{"compound": "KNa2Sb", "space_group": "Fm-3m", "method": "Boltzmann equation in r2SCAN", "share of the lattice thermal conductivity that is tunnelling between modes at 300 K by the Boltzmann equation in r2SCAN [%]": 12.13, "ratio of the best direction's lattice thermal conductivity to the worst's at 300 K by the Boltzmann equation in r2SCAN": 1.00, "lattice thermal conductivity in its worst direction at 300 K by the Boltzmann equation in r2SCAN [W/(m K)]": 1.25, "mean width of the phonons, as a share of their frequency, in r2SCAN at 300 K [%]": 5.4, "mean lattice thermal conductivity at 300 K by the Boltzmann equation in r2SCAN [W/(m K)]": 1.25}
{"compound": "NbW2Mo8", "space_group": "C2/m", "method": "r2SCAN meta-GGA", "magnetic moment [μB per atom]": 0.00}
{"compound": "SrGeN", "space_group": "P4/nmm", "method": "r2SCAN meta-GGA", "formation energy [eV per atom]": -0.68}
{"compound": "CdSnF6", "space_group": "R-3", "method": "r2SCAN-L", "change of ¹⁹F's shielding with volume [ppm per %]": 0.69, "largest span of ¹⁹F's shielding [ppm]": 109}
{"compound": "Ba2Ca(BO3)2", "space_group": "C2/m", "method": "r2SCAN meta-GGA", "lattice thermal conductivity in its best direction at 300 K by the Boltzmann equation in r2SCAN [W/(m K)]": 3.31}
{"compound": "CsGdS4", "space_group": "P4/nbm", "system": "temperature: 300", "method": "Boltzmann equation in the hybrid HSE06", "remark": "without scattering by spins", "mean lattice thermal conductivity at 300 K by the Boltzmann equation in HSE06 [W/(m K)]": 2.62, "lattice thermal conductivity in its worst direction at 300 K by the Boltzmann equation in HSE06 [W/(m K)]": 1.30, "ratio of the best direction's lattice thermal conductivity to the worst's at 300 K by the Boltzmann equation in HSE06": 2.52}
{"compound": "strontium titanium trioxide", "space_group": "Amm2", "method": "r2SCAN meta-GGA", "formation energy [eV per atom]": -3.45, "measured": "SrTiO3 (Pm-3m): formation enthalpy = -1680.7 kJ/mol (298 K)"}
{"compound": "NaAsS2", "space_group": "P21/c", "method": "r2SCAN+rVV10", "computed least direct gap [eV]": 1.66, "measured": "band gap = 2.23 eV"}
{"compound": "HfZn", "space_group": "Pm-3m", "system": "(211) facet", "method": "r2SCAN+rVV10", "surface energy [J/m²]": 2.30}
{"compound": "InAsO3", "space_group": "R3m", "method": "DD-r2SCANH with spin-orbit coupling", "excess of the least direct gap over the band gap by DD-r2SCANH [eV]": 0.83}
{"compound": "thorium monoselenide", "space_group": "Fm-3m", "method": "r2SCAN meta-GGA", "computed band gap [eV]": 0.00, "measured": "band gap = 0 eV (a metal, no gap)"}
{"compound": "Pr2Ga2Ge", "space_group": "Immm", "method": "r2SCAN meta-GGA", "density [g/cm³]": 6.85, "energy above competing phases [meV/atom]": 224, "states at Fermi level [per eV per atom]": 0.45}
{"compound": "Hf2GaSb3", "space_group": "P-4m2", "system": "(111) facet", "method": "r2SCAN meta-GGA", "work function [eV]": 4.44}
{"compound": "V5GaC2", "space_group": "Immm", "method": "r2SCAN meta-GGA", "volume [Å³ per atom]": 11.3}
{"compound": "Hg2ZnSe3", "space_group": "Cc", "system": "(33-1) surface", "method": "r2SCAN+rVV10", "surface energy [J/m²]": 0.38}
{"compound": "Ca2ZrO4", "space_group": "Pbam", "method": "AMSET (on r2SCAN's bands)", "mobility of electrons in the photodiode [cm²/(V s)]": 23.6, "mobility of holes in the photodiode [cm²/(V s)]": 4.4}
{"compound": "Mn3Fe4", "space_group": "I4/mmm", "method": "r2SCAN+DMFT at 600 K with a fixed double counting", "resistivity's change with a tenth of the assumed scattering rate [%]": 5, "paramagnet's power factor at 600 K by DMFT [μW/(cm K²)]": 0.1, "paramagnet's electronic thermal conductivity at 600 K by DMFT [W/(m K)]": 15.2}
{"compound": "ZnBe2Se3", "space_group": "Cmc21", "method": "r2SCAN+rVV10", "volume [Å³ per atom]": 18.7}
{"compound": "RaSr3Zr4O12", "space_group": "P4/mmm", "method": "r2SCANh", "formation energy [eV per atom]": -3.56}
{"compound": "NaLiHfO3", "space_group": "C2/c", "method": "r2SCAN meta-GGA", "density [g/cm³]": 6.36, "energy above competing phases [meV/atom]": 22, "cohesive energy [eV/atom]": 5.83}
{"compound": "Ru2B3", "space_group": "P63/mmc", "method": "DFT (PBEsol)", "phonon-limited resistivity at 300 K [μΩ cm]": 5.3}
{"compound": "BiInSe", "space_group": "Pnma", "method": "r2SCAN+rVV10", "electron mass in the lightest direction [mₑ]": 0.11, "electron mass in the heaviest direction [mₑ]": 0.19, "electrons' distance to the next band at their edge [eV]": 0.77, "electrons' least distance to the next band, among the states near their edge [eV]": 0.59, "distance from the electrons' edge to the other spin's [eV]": 0.00, "hole mass in the lightest direction [mₑ]": 0.54}
{"compound": "chalcopyrite lithium gallium ditelluride", "method": "r2SCAN meta-GGA", "electron-phonon coupling λ with 0.1 holes per atom in r2SCAN": 0.77, "logarithmic mean energy of the phonons that couple with 0.1 holes per atom in r2SCAN [meV]": 5.9, "superconducting temperature by anisotropic theory with 0.1 holes per atom in r2SCAN [K]": 2.7, "superconducting temperature with 0.1 holes per atom in r2SCAN [K]": 2.5}
{"compound": "HfSe", "space_group": "P-6m2", "system": "(11-22) facet", "method": "r2SCAN+rVV10", "work function [eV]": 3.25}
{"compound": "cristobalite-type BPO4", "space_group": "I-4", "method": "r2SCAN meta-GGA", "highest vibration at Γ, without the longitudinal shift [cm⁻¹]": 1129, "share of the strongest infrared line between 770 and 1250 cm⁻¹ in the strength of all [%]": 30, "strength of the strongest infrared line between 770 and 1250 cm⁻¹ [km/mol per formula unit]": 1780, "strength per volume of all the infrared lines between 770 and 1250 cm⁻¹ [km/mol per Å³]": 77.99}
{"compound": "YAgCr2O8", "space_group": "I-4", "method": "r2SCAN meta-GGA", "volume [Å³ per atom]": 12.0}
{"compound": "Hg2ZnS3", "space_group": "Cmc21", "method": "DD-r2SCANH with spin-orbit coupling", "computed band gap [eV]": 1.40}
{"compound": "Sc2Ti2O7", "space_group": "C2/m", "method": "HSE06 hybrid DFT", "computed least direct gap [eV]": 5.67, "density [g/cm³]": 3.45, "energy above competing phases [meV/atom]": 0}
{"compound": "SrMg3Ga2", "space_group": "P6/mmm", "method": "vdW-DF-cx", "formation energy [eV per atom]": -0.23}
{"compound": "zinc blende beryllium selenide", "space_group": "F-43m", "method": "DD-r2SCANH with spin-orbit coupling", "excess of the least direct gap over the band gap by DD-r2SCANH [eV]": 2.02}
{"compound": "disodium metasilicate", "space_group": "Cmc21", "method": "r2SCAN+rVV10", "bulk modulus [GPa]": 71}
{"compound": "Zr4Pt2N", "space_group": "Fd-3m", "system": "(100) facet", "method": "r2SCAN+rVV10", "work function [eV]": 3.58}